At the DFT-HSE06 level, Na2HfSnS4 (P2/m) shows a theoretical direct band gap of 0.69 eV, a theoretical energy gap including spin-orbit interaction of 0.47 eV and a theoretical spin-orbit-corrected direct band-gap energy of 0.69 eV.
At the DFT-HSE06 level, triclinic C2S7Cl6 (P-1, triclinic) shows a theoretical direct band gap of 3.99 eV and a theoretical energy gap including spin-orbit interaction of 3.88 eV.
At the r2SCAN+U level, triclinic Cu2NiMn3(PO4)6 (P1, triclinic) shows a theoretical direct band gap of 0.46 eV.
At the r2SCAN+rVV10 level, CsTl2LaCl6 (R3) shows a theoretical direct band gap of 4.42 eV and a theoretical energy gap including spin-orbit interaction of 4.11 eV.
At the DFT-HSE06 level, tetragonal La2Zn2SbAsO2 (P4mm, tetragonal) shows a theoretical direct band gap of 0.86 eV, a theoretical energy gap including spin-orbit interaction of 0.66 eV and a theoretical spin-orbit-corrected direct band-gap energy of 0.66 eV.
At the DFT-HSE06 level, monoclinic CsTlBeF4 (P2_1/m, monoclinic) shows a theoretical direct band gap of 5.25 eV, a theoretical energy gap including spin-orbit interaction of 5.00 eV and a theoretical spin-orbit-corrected direct band-gap energy of 5.00 eV.
At the DFT-HSE06 level, orthorhombic ScInO2Cl2 (Pmm2, orthorhombic) shows a theoretical direct band gap of 5.12 eV and a theoretical energy gap including spin-orbit interaction of 4.79 eV.
At the DFT-HSE06 level, hexagonal Zr2At3Br3 (P-62m, hexagonal) shows a theoretical direct band gap of 1.08 eV, a theoretical energy gap including spin-orbit interaction of 0.75 eV and a theoretical spin-orbit-corrected direct band-gap energy of 1.03 eV.
At the DFT-HSE06 level, Ca6RuN5 (Cmcm) shows a theoretical direct band gap of 1.50 eV.
At the DFT-HSE06 level, rhombohedral Li2UZrO6 (R3, rhombohedral) shows a theoretical direct band gap of 3.93 eV, a theoretical energy gap including spin-orbit interaction of 3.63 eV and a theoretical spin-orbit-corrected direct band-gap energy of 3.66 eV.
According to r2SCAN+rVV10, orthorhombic Ba2In5As5 (Pnma, orthorhombic) has a theoretical direct band gap of 0.39 eV.
At the DFT-HSE06 level, monoclinic Ba6Y2Co4O15 (P2/c, monoclinic) shows a theoretical direct band gap of 3.21 eV.
When NbON (P21/c) is measured, the band gap is 2.1 eV (film) and the optical gap is 2.1 eV (at an unstated temperature, on a film). At the DFT-HSE06 level, monoclinic NbON (C2/m, monoclinic) shows a theoretical direct band gap of 2.94 eV and a theoretical energy gap including spin-orbit interaction of 2.84 eV.
According to DFT-HSE06, LiTlSiF6 (P312) has a theoretical direct band gap of 6.53 eV, a theoretical energy gap including spin-orbit interaction of 6.07 eV and a theoretical spin-orbit-corrected direct band-gap energy of 6.28 eV.
At the DFT-HSE06 level, monoclinic Pr5As2O10Cl (C2/m, monoclinic) (remark: 4f levels left out) shows a theoretical direct band gap of 4.47 eV.
At the DFT-HSE06 level, orthorhombic ScNbNi2Sn2 (Pmn2_1, orthorhombic) shows a theoretical direct band gap of 0.61 eV, a theoretical energy gap including spin-orbit interaction of 0.51 eV and a theoretical spin-orbit-corrected direct band-gap energy of 0.61 eV.
According to DFT-HSE06, monoclinic Ba3P3N7 (P2/c, monoclinic) has a theoretical direct band gap of 4.10 eV and a theoretical energy gap including spin-orbit interaction of 3.92 eV.
According to r2SCAN+rVV10, monoclinic KLaSiS4 (P2_1, monoclinic) has a theoretical direct band gap of 3.12 eV.
According to DFT-HSE06, orthorhombic RbTlSe3 (Cmc2_1, orthorhombic) has a theoretical direct band gap of 1.23 eV, a theoretical energy gap including spin-orbit interaction of 1.19 eV and a theoretical spin-orbit-corrected direct band-gap energy of 1.20 eV.
At the DFT-HSE06 level, rhombohedral Tl3CeBi3S8 (R-3m, rhombohedral) shows a theoretical direct band gap of 1.13 eV, a theoretical energy gap including spin-orbit interaction of 0.77 eV and a theoretical spin-orbit-corrected direct band-gap energy of 0.77 eV.
At the DFT-HSE06 level, CuZnGaSe3 (Cm) shows a theoretical direct band gap of 1.20 eV and a theoretical energy gap including spin-orbit interaction of 1.19 eV.
At the DFT-HSE06 level, spinel MgCr2S4 shows a theoretical direct band gap of 2.87 eV.
According to DFT-HSE06, orthorhombic SrCuVO4(OH) (P2_12_12_1, orthorhombic) has a theoretical direct band gap of 3.98 eV.
According to r2SCAN+rVV10, tetragonal HgBr (I4/mmm, tetragonal) has a theoretical direct band gap of 2.89 eV and a theoretical energy gap including spin-orbit interaction of 2.16 eV.
At the DFT-HSE06 level, orthorhombic Tl5PS4Cl2 (Amm2, orthorhombic) shows a theoretical direct band gap of 2.15 eV, a theoretical energy gap including spin-orbit interaction of 1.86 eV and a theoretical spin-orbit-corrected direct band-gap energy of 2.05 eV.
According to DFT-r2SCAN, BaCaAuN (Cmcm) has a theoretical direct band gap of 0.12 eV and a theoretical energy gap including spin-orbit interaction of 0.17 eV.
At the r2SCAN+rVV10 level, Cs3Bi2UTe6 (C2/m) shows a theoretical direct band gap of 0.60 eV and a theoretical energy gap including spin-orbit interaction of 0.00 eV.
According to DFT-HSE06, monoclinic CsSrPSe4 (P2_1/m, monoclinic) has a theoretical direct band gap of 2.52 eV and a theoretical energy gap including spin-orbit interaction of 2.50 eV.
According to DFT-HSE06, triclinic MnTaO3F (P-1, triclinic) has a theoretical direct band gap of 4.41 eV and a theoretical energy gap including spin-orbit interaction of 4.34 eV.
At the r2SCAN+U+rVV10 level, monoclinic ZnMoF6 (C2/m, monoclinic) shows a theoretical direct band gap of 1.87 eV.
At the DFT-HSE06 level, Co3(PO4)2·H2O (P21/c) shows a theoretical direct band gap of 4.56 eV.
At the DFT-HSE06 level, β-SnF2 (P212121) shows a theoretical direct band gap of 4.91 eV, a theoretical energy gap including spin-orbit interaction of 4.19 eV and a theoretical spin-orbit-corrected direct band-gap energy of 4.84 eV.